First-principles data

When CaCuP (Amm2) is calculated with r2SCAN meta-GGA, the atomic volume is 18.5 Å³ per atom.

When Ba4Zn6TlGaSn8 (I-42m) is calculated with HSE03, the N(E) within ~0.4 eV of E_F is 0.239 states/eV per atom.

When Al2Si2O7 (P21/m) is calculated with DD-r²SCANH, the calculated band gap is 8.31 eV.

When SnHg3S4 (P-43m) (+2% biaxial strain in the (001) plane, other dimensions held) is calculated with r2SCAN meta-GGA, the calculated E_g^dir is 1.154 eV.

When ZrCu3S4 (P-43m) (on the lattice of ZrAg3S4) is calculated with DFT (PBEsol), the N(E) within ~0.2 eV of E_F is 1.103 states/eV per atom, the modulus of rigidity (Hill average) is 6.39 GPa, the VRH-averaged elastic modulus E is 15.97 GPa, the c11 is 40.64 GPa, the c12 is -4.30 GPa and the c44 is 1.73 GPa.

Experiment gives Ni3C (trigonal, R-3c) a density of 7.957 g/cm³. When Ni3C (P6322) is calculated with r2SCAN meta-GGA, the lattice constant a is 4.541 angstrom, the unit-cell edge length c is 4.279 angstrom, the crystallographic density D_x is 8.174 g cm⁻³, the nearest-neighbor distance averaged over all atoms is 1.872 angstrom, the minimum first-shell coordination distance d_min of C is 1.872 angstrom and the maximum first-shell bond length around carbon is 1.872 angstrom.

We ran HSE06 hybrid DFT on Mn3Cu5 (P2/m) (remark: doubtful: it includes the strain energy of another functional's geometry) and found that its ΔE_f is 0.13 eV per atom.

When LaGe3 (P63/mmc) (in the unit cell of EuGe3) is calculated with LDA (VWN), the calculated band gap is 0.00 eV.

We ran vdW-DF3-opt1 on MgZnC (P4222) and found that its atomic volume is 12.1 Å³ per atom.

When Tl2PuCl6 (P-3m1) is calculated with HSE06 hybrid DFT, the atomic volume is 32.6 Å³ per atom.

When In2Au4BiSb (Amm2) (uniaxial [010] strain of -0.8%) is calculated with r2SCAN meta-GGA, the maximum first-shell bond length around indium is 3.218 angstrom and the mean transverse normal strain is 0.309 %.

When mitrofanovite Pt3Te4 is calculated with r²SCAN+rVV10 (remark: doubtful: two programs disagree under rev-vdW-DF2), the ΔE_f is -0.42 eV per atom.

When NiCu6 (R-3) is calculated with r2SCAN meta-GGA, the c33 is 304.4 GPa, the c44 is 54.28 GPa, the Poisson's ratio ν_H in the Hill approximation is 0.336, the polycrystalline longitudinal sound velocity is 5.274 km/s, the transverse elastic wave velocity in the polycrystal is 2.623 km/s and the θ_D from elastic constants is 391.1 K.

When Ti2CrN3 (I4/mmm) ((001) biaxial strain, ε = -2.25%) is calculated with DFT (PBEsol), the strain energy E_s is 21.60 meV per atom and the mean in-plane stress (negative in compression) is -17.59 GPa.

When Cs2RbBiF6 (Fm-3m) is calculated with r2SCAN meta-GGA, the calculated E_g^dir is 5.439 eV.

We ran WC on VCu3 (P63/mmc) and found that its net magnetization is 0.00 Bohr magnetons per atom.

We ran r2SCAN meta-GGA on NbMoCu3Al3 (Pmm2) (uniaxial [001] strain of +2.4%) and found that its maximum first-shell bond length around aluminum is 3.084 angstrom and its mean transverse normal strain is -0.767 %.

As measured, Al (Fm-3m) has a band gap of 0 eV (a metal, no gap). When hcp Al (P63/mmc) is calculated with DFT-LDA, the calculated band gap is 0.00 eV.

We ran r2SCAN meta-GGA on CaCuFeGe2 (I-4m2) (-2.4% biaxial strain in the (001) plane) (remark: not the ground state) and found that its net magnetization is 0.57 Bohr magnetons per atom.

We ran DFT (PBEsol) on Au4In3Sb (I4/mmm) and found that its calculated band gap is 0.00 eV.

When Zr2TaMn3 (P4/mmm) (-0.8% uniaxial strain along [001]) is calculated with DFT (PBEsol) (remark: doubtful), the spin polarisation in the vicinity of the Fermi level is -26.34 %.

We ran rev-vdW-DF2 on TaWTiS6 (Cm) and found that its N(E) within ~0.2 eV of E_F is 0.409 states/eV per atom.

When Cd6SSe2Te3 (Pm) is calculated with r2SCAN meta-GGA, the hole effective mass (harmonic mean over directions) is 0.235 m_0.

When unstrained TiPd3 (Pm-3m) is measured, the volume is 13.94 Å³/atom (diffraction). When L12 TiPd3 (Pm-3m) (-1% biaxial strain in the (111) plane) is calculated with DFT (PBEsol), the atomic volume is 14.2 Å³ per atom.

Experimentally, BiSbSe2Te (alloy, R-3m) has a bulk modulus of 46.5 GPa (high-pressure X-ray diffraction). We ran r²SCAN+D3(BJ) on BiSbSe2Te (P3m1) (on the lattice of InSbSe2Te) and found that its bulk modulus is 55 GPa.

We ran r2SCAN meta-GGA on Ti3WCoAl5 (P4mm) and found that its N(E) within ~0.2 eV of E_F is 0.668 states/eV per atom.

We ran PET-OMat-S (machine-learned potential) on Co3PdTe8 (C2/m) (-0.8% uniaxial strain along [010]) and found that its atomic volume is 23.8 Å³ per atom.

We ran DFT-LDA on PtAl (P63/mmc) and found that its N(E) within ~0.2 eV of E_F is 0.244 states/eV per atom and its ⟨v_F⟩ is 9.960 10⁵ m/s.

In the lab, MnAu2 (I4/mmm) shows an ordered moment of 3.6 μB (powder, for Mn, 0 K, neutron diffraction). When MnAu2 (C2/m) is calculated with r2SCAN meta-GGA, the N(E) within ~0.2 eV of E_F is 0.374 states/eV per atom and the maximum atom-resolved spin moment is 4.243 Bohr magnetons.

We ran r²SCAN+rVV10 on MoOBr2 (C2/m) (+2.4% biaxial strain in the (100) plane) and found that its atomic volume is 22.0 Å³ per atom.

We ran DFT-LDA on UNiP2 (P4/nmm) ((001) biaxial strain, ε = +1%) and found that its net magnetization is 0.23 Bohr magnetons per atom.

When a two-dimensional crystal of GeSeTe is calculated with SevenNet-0 (machine-learned potential), the lowest zone-centre optic mode frequency (negative when imaginary) is 61.95 cm^-1.